| Crystal | Space group | System | Method | Remark | Highest Γ-point phonon frequency [cm⁻¹] | expt. |
|---|---|---|---|---|---|---|
| Rb4CrPtF12 | R-3m | - | PET-OMat-S (machine-learned potential) | without LO-TO splitting | 618 | - |
| beta-magnesium chloride | P3̄m1 | - | PET-OMat-S+D3(BJ) (machine-learned potential) | without LO-TO splitting | 348 | - |
| AgFeC₂O₆ | R3̄ | uniaxially strained by -2% along [0001] | PET-OMat-S (machine-learned potential) | not the ground state; without LO-TO splitting | 1355 | - |
| wurtzite gallium arsenide | - | - | DFT-PBE | without LO-TO splitting | 258 | GaAs (P63mc): highest zone-centre phonon = 267 cm⁻¹ (nanostructure, Raman scattering at room temperature) |
| KNa2PS4 | I-42m | - | DFT-PBEsol | without LO-TO splitting | 531 | - |
| indium suboxide (In₂O) | Pn3̄m | - | MACE-MPA-0 (machine-learned potential) | without LO-TO splitting | 236 | - |
| ZrGeO4 | I-4m2 | - | rigid-ion Morse (force field) | doubtful: it relaxed to a cell whose proportions differ from the given one's by over 8%; without LO-TO splitting | 981 | ZrGeO4 (I41/a): highest zone-centre phonon = 802 cm⁻¹ (powder, Raman spectroscopy) |
| TiPd₂Ag | Fm3̄m | - | PET-OMAD-S (machine-learned potential) | without LO-TO splitting | 196 | - |